Computed values

[PET-OMat-S (machine-learned potential)] Ti2Ta2Ru5Ni (P4mm), -3.6% uniaxial strain along [100]: strain-induced change in total energy = 14.49 meV/atom, uniaxial stress (tension positive) = -8.836 GPa
[DFT (PBE)] Hf2ZrC3 (I4/mmm): ρλ product along [001] = 31.27 10⁻¹⁶ Ω m²
[DFT (r2SCAN)] hafnium zirconium vanadium nitride HfZrVN3 (P3m1, trigonal) (remark: doubtful): electronic DOS in a window of about ±0.2 eV centered on the Fermi energy = 0.490 states/eV per atom
[PET-OMat-S (machine-learned potential)] intermetallic W5Ta (Cmmm, orthorhombic): frequency of the lowest Γ-point optical mode (negative values denote imaginary frequencies) = 64.24 cm⁻¹
[r2SCAN+D3(BJ)] TaNbSeSTe2 (P3m1), at 2 GPa: a-axis lattice constant = 3.502 Å, c = 25.97 Å, calculated density = 7.708 g cm⁻³, ⟨dNN⟩ = 2.609 Å, minimum first-shell coordination distance d_min of S = 2.463 Å, longest S bond length in the first coordination shell = 2.466 Å
[RPBE] rock-salt VN (Fm-3m, cubic), in the unit cell of VC (remark: without LO-TO splitting): highest Γ-point phonon frequency = 305 cm⁻¹
[DFT (LDA)] WTiSe2Te2 (P3m1, trigonal) (remark: doubtful: it includes the strain energy of another functional's geometry): formation enthalpy = -0.54 eV atom⁻¹
[vdW-DF-cx] V2W3N5 (P-6m2), -1.2% uniaxial strain along [0001]: electronic DOS in a window of about ±0.2 eV centered on the Fermi energy = 0.378 states/eV per atom
[LAK] CsCl-type MgPd (Pm-3m, cubic), uniaxial strain ε = +2% along [001]: electronic DOS in a window of about ±0.2 eV centered on the Fermi energy = 0.410 states/eV per atom, ⟨vF⟩ = 6.471 10⁵ m/s, uniaxial stress (tension positive) = -0.962 GPa
[PET-OMat-S (machine-learned potential)] FeTaSe4 (Cmmm) (remark: not the ground state): atomic volume = 21.3 Å³ per atom
[DFT (PBEsol)] niobium molybdenum nitride NbMoN2 (P-6m2, hexagonal), +2% equibiaxial strain in (0001): electronic DOS in a window of about ±0.2 eV centered on the Fermi energy = 0.448 states/eV per atom, ⟨vF⟩ = 4.025 10⁵ m/s, strain-induced change in total energy = 17.08 meV/atom, average in-plane stress (tensile positive) = 13.24 GPa
[DFT (r2SCAN)] indium gallium phosphide InGa2P3 (I-4m2, tetragonal): GH = 46.71 GPa, Hill-averaged Young's modulus = 117.4 GPa, elastic stiffness constant C11 = 149.2 GPa, elastic stiffness constant C12 = 31.94 GPa, elastic stiffness constant C13 = 58.67 GPa
[DFT (r2SCAN)] strontium gold phosphide Sr2AuP (Cmcm, orthorhombic): formation enthalpy = -0.97 eV atom⁻¹
[DFT (LDA)] SbB3N4 (Pmm2, orthorhombic), in the unit cell of AlB3N4: electronic DOS in a window of about ±0.2 eV centered on the Fermi energy = 0.361 states/eV per atom
[MS2] gray tin (Sn): atomic volume = 34.7 Å³ per atom [lab value: volume 34.19 Å³/atom (diffraction)]
[DFT (PBE)] intermetallic SrCa (R-3m, rhombohedral): electronic DOS in a window of about ±0.2 eV centered on the Fermi energy = 1.282 states/eV per atom, ⟨vF⟩ = 2.872 10⁵ m/s
[PET-OMAD-S (machine-learned potential)] NaBiS2 (P-6m2): frequency of the lowest Γ-point optical mode (negative values denote imaginary frequencies) = -105.3 cm⁻¹
[DFT (PBE)] YAlB2N4 (Pm) (remark: doubtful): electron effective mass m* = 1.09 m_0
[DFT (PBEsol)] intermetallic Ta3NbCo8 (R3m, rhombohedral), +3% equibiaxial strain in (0001): magnetic moment = 0.26 μ_B/atom
[DFT (PBE)] indium antimonide InSb, +1% axial strain along [111] at fixed cross-section: calculated band-gap energy = 0.00 eV [lab value: unstrained InSb (ZnS type, F-43m): band gap 0.17 eV (298 K)]
[MACE-MPA-0 (machine-learned potential)] gadolinium silver silicide GdAg3Si2 (P6/mmm, hexagonal): GH = 31.18 GPa, Hill-averaged Young's modulus = 83.12 GPa, elastic stiffness constant C11 = 117.7 GPa, elastic stiffness constant C12 = 65.67 GPa, elastic stiffness constant C13 = 60.07 GPa, elastic stiffness constant C33 = 140.3 GPa
[DFT (PBEsol)] barium strontium titanium oxide BaSrTi2O6 (Pmm2, orthorhombic), +1% equibiaxial strain in (100): a-axis lattice constant = 3.908 Å, lattice parameter b = 7.939 Å, c = 4.020 Å, calculated density = 5.548 g cm⁻³, ⟨dNN⟩ = 2.075 Å, minimum first-shell coordination distance d_min of O = 1.850 Å
[r2SCAN+rVV10] AlBN2 (P-3m1): a-axis lattice constant = 2.579 Å, calculated density = 2.518 g cm⁻³, ⟨dNN⟩ = 1.788 Å
[PW91] Mn2NiGaN (P4/mmm): electronic DOS in a window of about ±0.2 eV centered on the Fermi energy = 0.557 states/eV per atom, degree of spin polarisation around EF = 0.87 %, largest on-site spin moment = 1.550 μB